Computed values

Within DFT (PBE), the (0001) trigonal tellurium surface in P3₂21 (11.9 Å film) is found to have a calculated electronic band gap of 0.2 eV. When bulk Te (P3221) is measured, the band gap is 0.33 eV.
The (110) surface of WGeSi in I4mm (6.9 Å film) was studied in DFT-LDA, where its calculated electronic band gap equals 0.0 eV.
the (101̄0) hcp lanthanum metal surface (6.3 Å film) was studied in DFT (PBE), where its calculated electronic band gap equals 0.0 eV. When bulk La (phase not stated) is measured, the band gap is 0 eV (a metal, no gap).
AgCuBr₂ in R3m was studied in DFT (PBE), where its calculated electronic band gap equals 0.4 eV.
Within HSE06 hybrid DFT, a sheet of In2TeS is found to have a calculated electronic band gap of 1.6 eV.
Within HSE06@PBE, WSSe in Cm is found to have a calculated electronic band gap of 1.3 eV. Experimentally, WSSe (P3m1) has an optical gap of 1.9 eV (film, 1 layer, 0 K, photoluminescence).
HfZrS₄ in C2/m was studied in PBE+D3(BJ), where its calculated electronic band gap equals 0.7 eV.
A 2D sheet of alpha-germanium(II) sulfide (4 layers) was studied in HSE06@PBE, where its calculated electronic band gap equals 1.9 eV. Experimentally, GeS (Pnma) has a band gap of 1.6 eV (nanostructure, 60 layers, absorption edge).
cubic dimagnesium germanide was studied in WC, where its calculated electronic band gap equals 0.5 eV. Measurements on it find a band gap of 0.55 eV (cubic).
Within HSE06@PBE, GeSi3O8 in P3 is found to have a calculated electronic band gap of 6.5 eV.
Within DFT-LDA, the (111) bcc molybdenum surface (6.3 Å film) is found to have a calculated electronic band gap of 0.0 eV. When bulk Mo (Im-3m) is measured, the band gap is 0 eV (a metal, no gap).
Within DFT (PBE), In₃P₂Sb in P3m1 is found to have a calculated electronic band gap of 0.0 eV.
the (101̄0) In₂GaAl₃N₆ surface in P31m (4.9 Å film) was studied in DFT (PBE), where its calculated electronic band gap equals 0.7 eV.
Within PBE+D3(BJ), rock-salt ytterbium(II) sulfide (remark: 4f levels left out) is found to have a calculated electronic band gap of 2.0 eV. In experiments on it, the optical gap is 0.98 eV (optical spectroscopy).
MoSSe in P3̄m1 was studied in LDA+SOC, where its calculated electronic band gap equals 0.5 eV. Experimentally, MoSSe (P3m1) has an optical gap of 1.68 eV (film, 1 layer, photoluminescence).
LaScY2O6 in Cm was studied in DFT (PBEsol), where its calculated electronic band gap equals 3.7 eV.
the (010) Pd₄Ni₂Si₃ surface in Amm2 (10.6 Å film) was studied in DFT (PBEsol), where its calculated electronic band gap equals 0.0 eV.
scandium orthotantalate in I4̄m2 was studied in DFT (PBE), where its calculated electronic band gap equals 2.8 eV.
Within HSE06@PBE, SiSn in F-43m is found to have a calculated electronic band gap of 0.9 eV.
the (100) θ-aluminum(III) oxide surface in C2/m (11.6 Å film) was studied in HSE06@PBE, where its calculated electronic band gap equals 6.1 eV. In experiments on bulk Al2O3 (θ, C2/m), the band gap is 7.4 eV.
the (0001) Nb₃Te₄ surface in P6₃/m (3.6 Å film) was studied in optB88-vdW, where its calculated electronic band gap equals 0.0 eV. As measured, bulk Nb3Te4 (Nb3Te4 type, P63/m) has a band gap of 0 eV (a metal, no gap).
GeZnSnO₄ in Imma was studied in HSE06@PBE, where its calculated electronic band gap equals 1.5 eV.
Within PW91, Mg2ZnSi3N6 in Cm is found to have a calculated electronic band gap of 1.2 eV.
Within DFT (PBEsol), the (101) ScMo₂Ga₄ surface in I4/mmm (12.3 Å film) is found to have a calculated electronic band gap of 0.0 eV.